Calculations on rhombohedral ScVN2 in R-3m, No. 166 (on the lattice of ScTiN2) with HSE06 (remark: without LO-TO splitting) yield a highest-frequency Γ mode without LO–TO splitting of 628 cm-1. Calculations on wolframite-type MgMoO4 with PET-OMAD-S (machine-learned potential) (remark: without LO-TO splitting) yield a highest-frequency Γ mode without LO–TO splitting of 874 cm-1. With MACE-MPA-0 (machine-learned potential), we obtain for TiZrMoSi6 in P2 (remark: without LO-TO splitting) a highest-frequency Γ mode without LO–TO splitting of 380 cm-1. Calculations on Li3PTeSe3 in Cm (-0.75% biaxial strain in the (100) plane) with PBEsol (remark: without LO-TO splitting) yield a highest-frequency Γ mode without LO–TO splitting of 427 cm-1. With PBEsol, we obtain for orthorhombic Mg4YSc3Ir2 in Amm2, No. 38 (-2.25% biaxial strain in the (010) plane, other dimensions held) (remark: without LO-TO splitting) a highest-frequency Γ mode without LO–TO splitting of 283 cm-1. Calculations on rhombohedral Sc4Au3In in R-3m, No. 166 (at 3 GPa) with r2SCAN (remark: without LO-TO splitting) yield a highest-frequency Γ mode without LO–TO splitting of 230 cm-1. Calculations on trigonal Ga2AlP2As in P-3m1, No. 164 (at 3 GPa) with HSE06 (remark: without LO-TO splitting) yield a highest-frequency Γ mode without LO–TO splitting of 308 cm-1. With PET-OMAD-S (machine-learned potential), we obtain for rhombohedral CsLiS in R-3m, No. 166 (remark: without LO-TO splitting) a highest-frequency Γ mode without LO–TO splitting of 446 cm-1. Calculations on NiAs-type AlP in P63/mmc with HSE12s (remark: without LO-TO splitting) yield a highest-frequency Γ mode without LO–TO splitting of 468 cm-1. With LDA, we obtain for β-InSe in P6_3/mmc, No. 194 (+1% uniaxial strain along [11-20], other dimensions held) (remark: without LO-TO splitting) a highest-frequency Γ mode without LO–TO splitting of 229 cm-1. In the lab, unstrained InSe (P63/mmc) shows a highest zone-centre phonon of 227 cm⁻¹ (micro-Raman at room temperature). Calculations on trigonal Mg3HgS2Te2 in P3m1, No. 156 with r2SCAN (remark: without LO-TO splitting) yield a highest-frequency Γ mode without LO–TO splitting of 363 cm-1. Calculations on orthorhombic GaAlAsSb in Pmm2, No. 25 (-1% biaxial strain in the (001) plane) with PBEsol (remark: without LO-TO splitting) yield a highest-frequency Γ mode without LO–TO splitting of 349 cm-1. Calculations on HfS in I41md (-3% biaxial strain in the (001) plane, other dimensions held) with r2SCAN (remark: without LO-TO splitting) yield a highest-frequency Γ mode without LO–TO splitting of 385 cm-1. With PBEsol, we obtain for PbCd2STe2 in P3m1 (remark: without LO-TO splitting) a highest-frequency Γ mode without LO–TO splitting of 236 cm-1. With r2SCAN, we obtain for trigonal Ti3TaGa2N2 in P3m1, No. 156 (remark: without LO-TO splitting) a highest-frequency Γ mode without LO–TO splitting of 595 cm-1. With PET-OMAD-S (machine-learned potential), we obtain for monoclinic GaAlS2Se in Cm, No. 8 (+0.5% biaxial strain in the (100) plane) (remark: without LO-TO splitting) a highest-frequency Γ mode without LO–TO splitting of 481 cm-1. With PBEsol, we obtain for orthorhombic SrInAgSe3 in Cmcm, No. 63 (on the lattice of SrYAgSe3) (remark: without LO-TO splitting) a highest-frequency Γ mode without LO–TO splitting of 178 cm-1. Calculations on tetragonal Ti4WCo5 in P4/mmm, No. 123 with SevenNet-0 (machine-learned potential) (remark: without LO-TO splitting) yield a highest-frequency Γ mode without LO–TO splitting of 207 cm-1. With PET-OMat-S (machine-learned potential), we obtain for AuAg2In in I-4m2 (remark: without LO-TO splitting) a highest-frequency Γ mode without LO–TO splitting of 135 cm-1. With PBEsol, we obtain for cubic Ti3Ag in Pm-3n, No. 223 (remark: without LO-TO splitting) a highest-frequency Γ mode without LO–TO splitting of 300 cm-1. Calculations on rhombohedral GePTe3 in R-3, No. 148 (+3% biaxial strain in the (0001) plane) with PET-OMAD-S+D3(BJ) (machine-learned potential) (remark: without LO-TO splitting) yield a highest-frequency Γ mode without LO–TO splitting of 285 cm-1. With MACE-MPA-0 (machine-learned potential), we obtain for trigonal TaW4Mo in P-3m1, No. 164 (remark: without LO-TO splitting) a highest-frequency Γ mode without LO–TO splitting of 232 cm-1. With HSE06, we obtain for rhombohedral KTlI2 in R3m, No. 160 (+4.5% uniaxial strain along [11-20], other dimensions held) (remark: without LO-TO splitting) a highest-frequency Γ mode without LO–TO splitting of 95 cm-1. Calculations on Ba2SrB2O6 in R-3m with PBEsol (remark: without LO-TO splitting) yield a highest-frequency Γ mode without LO–TO splitting of 1214 cm-1. With HISS, we obtain for rhombohedral ZnScS2 in R-3m, No. 166 (remark: without LO-TO splitting) a highest-frequency Γ mode without LO–TO splitting of 326 cm-1. Calculations on trigonal Cd2Zn4S3Se3 in P3m1, No. 156 (-0.5% biaxial strain in the (10-10) plane) with PBEsol (remark: without LO-TO splitting) yield a highest-frequency Γ mode without LO–TO splitting of 323 cm-1. Calculations on rhombohedral In4N2PAs in R3m, No. 160 with r2SCAN (remark: without LO-TO splitting) yield a highest-frequency Γ mode without LO–TO splitting of 529 cm-1. With PBEsol, we obtain for monoclinic Zr8AgAuIn2 in C2/m, No. 12 (+2% biaxial strain in the (001) plane) (remark: without LO-TO splitting) a highest-frequency Γ mode without LO–TO splitting of 210 cm-1. With PBEsol, we obtain for Y5Ge2O12 in C2/m (remark: without LO-TO splitting) a highest-frequency Γ mode without LO–TO splitting of 666 cm-1. Calculations on triclinic ZnTlF6 in P-1, No. 2 (on the lattice of HgTlF6) with rVV10 (remark: without LO-TO splitting) yield a highest-frequency Γ mode without LO–TO splitting of 445 cm-1. With vdW-DF-cx, we obtain for cubic LiZrPdAl in F-43m, No. 216 (remark: without LO-TO splitting) a highest-frequency Γ mode without LO–TO splitting of 420 cm-1. With SevenNet-l3i5 (machine-learned potential), we obtain for rhombohedral Mg2InN in R-3m, No. 166 (remark: without LO-TO splitting) a highest-frequency Γ mode without LO–TO splitting of 408 cm-1.